Simulation summary

Pb₄MgS₂Se₃ [R3̄m, rhombohedral] / DFT (r2SCAN) / formation energy -0.82 eV per atom
S (sulfur) [C222₁, orthorhombic] / HSEsol / electron effective mass 0.67 electron masses
FePb2TaO6 [I4/m] / PBE0-1/3 (remark: not the ground state) / largest spin moment on one atom 4.308 μB; vs lab value: FePb2TaO6 (alloy, R3m): ordered moment 3.08 μB (for Fe, 10 K, neutron powder diffraction)
LaNb2Si2C [P4/mmm] / PBEsol+DMFT / largest lasting moment of a d shell in the paramagnet 0.127 μB / largest instantaneous moment of a d shell 1.696 μB / mass enhancement of the quasiparticles 1.095
α-O [C2/m], -1% uniaxial strain along [010] / BEEF-vdW (remark: doubtful: a reported test of magnetic order or of stability may not show what is said of it) / magnetic moment 1.00 μB per atom
intermetallic NiCo₄ [I4/mmm, tetragonal], lattice parameters set to NiCu₄ values / MS0 / magnetic moment 1.54 μB per atom
SnTiS₂Se₂ [P1̄, triclinic] / HSE06+D3(BJ) / calculated band gap 0.00 eV
MnPtBi2O8 [Cmmm] / optPBE-vdW (remark: doubtful: it includes the strain energy of another functional's geometry) / formation energy -1.13 eV per atom